crystal	symmetry	system	method	atomic volume [Å³/atom]	measured
GeSnS3Se	P3m1	-1.5% biaxial strain in the (0001) plane	PET-MAD-S 1.6+D3(BJ) (machine-learned potential)	22	-
pyrochlore-type La2Zr2O7	-	+3% uniaxial strain along [001]	DFT (r2SCAN)	15	unstrained La2Zr2O7 (Fd-3m): volume = 14.26 Å³/atom (diffraction)